Simulation summary

WC predicts that bismuth phosphate (No. 88) has a theoretical band-gap energy of 3.52 eV. In experiments on BiPO4 (P21/c), the band gap is 3.92 eV (powder, diffuse reflectance).

LMBJ gives MgHgSn2P4 (I-4) (-0.8% uniaxial strain along [001]) a theoretical band-gap energy of 1.25 eV.

HSE06 predicts that Ga₄In₂PAs₅ (No. 25) has a theoretical band-gap energy of 1.01 eV.

WC gives AlIrCuTa (No. 47) a theoretical band-gap energy of 0.00 eV.

HSE06 gives Sb₂AsBi₉ (No. 1) a theoretical band-gap energy of 0.00 eV.

HSE06 gives ZrCu₂P₂ (No. 164) (+4.5% axial strain along [0001] at fixed cross-section) a theoretical band-gap energy of 0.00 eV.

B1WC predicts that ZrCdAg₂S₄ (No. 121) has a theoretical band-gap energy of 2.28 eV.

LDA predicts that NiCoLa₂Ca (No. 6) has a theoretical band-gap energy of 0.00 eV.

TASK predicts that PtHfS₄ (No. 164) (biaxial ε∥ = -1%, (0001) plane) has a theoretical band-gap energy of 1.35 eV.

HSE06 gives NaRbS (No. 129) a theoretical band-gap energy of 3.38 eV.

r2SCAN+D3(BJ)-ATM predicts that In₃Zr (No. 139) (biaxial ε∥ = -1.2%, (001) plane) has a theoretical band-gap energy of 0.00 eV.

HISS+SOC gives Rh₃Hf₂Y (No. 123) a theoretical band-gap energy of 0.00 eV.

HSE12 gives MgNaRbO₂ (No. 15) (20 GPa) a theoretical band-gap energy of 6.16 eV.

HSE06 predicts that Ge₅Si₂C (No. 156) (under uniaxial strain of -0.75% in the [11-20] direction) has a theoretical band-gap energy of 0.00 eV.

TM gives ordered PtIn₀.₂Al₀.₈ (No. 123) a theoretical band-gap energy of 0.00 eV.

PBEsol predicts that InTlRb₂Br₄ (No. 10) has a theoretical band-gap energy of 2.49 eV.